DFT results

Formula; Symmetry; Method; Computed band gap [eV]; experiment
spinel Lu2MgSe4; -; r2SCAN+rVV10; 1.84; -
spinel CuInSnS4; Imma; HSE06; 1.45; CuInSnS4 (alloy, Fd-3m): band gap = 1.58 eV (80 K, photoluminescence)
CsRbPtP2; Cmcm; HSE06; 1.54; -
Li2UF5; Cmmm; r2SCAN+U; 2.66; -
S2I2; Aea2; HSE06; 2.15; -
La(CN2)F; P63/mmc; HSE06; 3.87; -
hawleyite (cadmium sulfide); -; HSE06+D3; 2.20; band gap = 2.42 eV (sphalerite, 298 K)
pseudobrookite-type aluminum titanate; -; r2SCAN; 3.47; -
PbTeF6; Fdd2; HSE06; 6.42; -
RaBrF; P4/nmm; r2SCAN; 5.54; -
Ti2NbO2N3; Cmc21; r2SCAN; 1.10; -
antimony selenobromide; Pnma; HSE06; 1.86; band gap = 1.92 eV (single crystal, photoconductivity spectrum)